Computed values

(100)-oriented InSb surface (space group No. 44), thickness t = 11.2 Å
functional: PBEsol
remark: doubtful
DOS near EF (about ±0.2 eV): 0.442 states/eV per atom

half-Heusler NbRuSb (space group F-43m), (110) surface, 10.9 Å film
functional: PBE
vacuum work function: 4.14 eV

PbZnS2 (space group P63mc), neutral Pb-on-S antisite (4-fold site), 32-atom cell, from the pure elements
functional: LDA
energy of formation: 2.86 eV

HfZrO4 (space group I41/a), (110) surface, 3.6 Å film
functional: HSE06@PBE
ionization potential: 7.25 eV

RuNiSi₄ (space group No. 123)
functional: PBE
lowest optical phonon frequency at Γ (imaginary shown as negative): 123.5 cm^-1

TiMo₇N₈ (space group No. 156), neutral V_N (site 2 of 4), supercell of 32 atoms
functional: PBEsol
mean outward NN displacement Δr around the defect: 0.041 Å
maximum host-atom displacement Δr_max: 0.072 Å

bcc Au
functional: RPBE
average volume per atom: 18.8 A^3/atom
experiment: Au (Fm-3m): volume = 16.96 Å³/atom (diffraction)

GeSi₁₃ (space group No. 160), neutral V_Si (site 10 of 13), in the silicon-rich limit, using a cell of 42 atoms
functional: PET-OMat-S (machine-learned potential)
energy of formation: 3.53 eV

InPbTe₂ (space group No. 123)
functional: LDA
remark: doubtful: it includes the strain energy of another functional's geometry
formation energy: -0.33 eV/atom

Zr3GeSi2N8 (space group Pm)
functional: MACE-MPA-0 (machine-learned potential)
Γ-point frequency of the computational cell's topmost phonon branch: 755.6 cm^-1

MgZrN₂ (space group No. 166)
functional: PBE
formation energy: -1.39 eV/atom

(111)-oriented alpha′-Ag₃In surface, thickness t = 7.3 Å
functional: PBE
remark: doubtful
DOS near EF (about ±0.2 eV): 0.544 states/eV per atom

B2 ZrRu, Pd_Ru, 1 in every 16 substituted
functional: optB88-vdW
DOS near EF (about ±0.4 eV): 0.442 states/eV per atom

(111)-oriented diamond cubic Si surface, 6.3 Å slab, dangling bonds saturated with H
functional: PBE0@PBE
computed VBM–CBM gap: 2.74 eV
experiment: bulk Si (diamond, Fd-3m): band gap = 1.11 eV (298 K)

CaCH2O3Cl (space group C2/m), neutral Cl vacancy, 32-atom cell
functional: PBE+D3(BJ)
computed largest eigenvalue gap in the neighborhood of the Fermi level: 3.185 eV
computed electronic gap between occupied and empty levels: 0.000 eV

Ga₆AlInO₁₂ (space group No. 1)
functional: MACE-MPA-0 (machine-learned potential)
modulus of rigidity (Hill average): 52.93 GPa
E_VRH: 140.9 GPa
Γ-point frequency of the computational cell's topmost phonon branch: 755.3 cm^-1
ν_VRH: 0.331
polycrystalline longitudinal elastic wave velocity vl: 6.132 km/s
polycrystalline transverse sound velocity: 3.083 km/s

Li4Nb3Mn3Te2O16 (space group Cm), neutral Li vacancy (site 2 of 4), 28-atom cell
functional: r²SCAN
remark: not the ground state
total magnetic moment per cell: 15 μB
highest spin magnetic moment among all atomic sites: 4.131 μB

TiWAgCu₂ (space group No. 107)
functional: r²SCAN
lattice parameter along the a axis: 2.730 Å
c: 19.42 Å
volumetric mass density: 10.71 g cm⁻³
average nearest-neighbor distance ⟨dNN⟩: 2.687 Å
minimum nearest-neighbour distance: 2.673 Å

NiO (space group No. 139), Fe_Ni, +2.4% equibiaxial strain parallel to (001), Fe doping level 12.5%
functional: PBE
remark: not the ground state
lattice parameter along the a axis: 3.045 Å
c: 4.156 Å
average bond length at the dopant site (6 nearest neighbors): 2.125 Å
atomic volume change ΔΩ/Ω0: 1.116 %

Zr2O2TeS (space group P21)
functional: PBE
formation energy: -2.20 eV/atom

V2S3Te (space group P3m1)
functional: PBE+D3(BJ)
DOS near EF (about ±0.4 eV): 0.596 states/eV per atom
spin polarization ratio near the Fermi energy: -27.17 %
highest spin magnetic moment among all atomic sites: 0.747 μB

SiC (space group No. 187), ultrathin sheet, 4 ML
functional: LDA
remark: doubtful
ionization potential: 5.45 eV
experiment: SiC (cubic, F-43m): ionisation energy = 7 eV (photoemission threshold)

(010)-oriented Ni₂GaBi surface (space group No. 26), thickness t = 6.0 Å
functional: PBEsol
surface energy γ: 0.68 J/m^2

(100)-oriented Sc₂AlN₃ surface (space group No. 12), thickness t = 13.8 Å
functional: PBE
electron affinity: 3.44 eV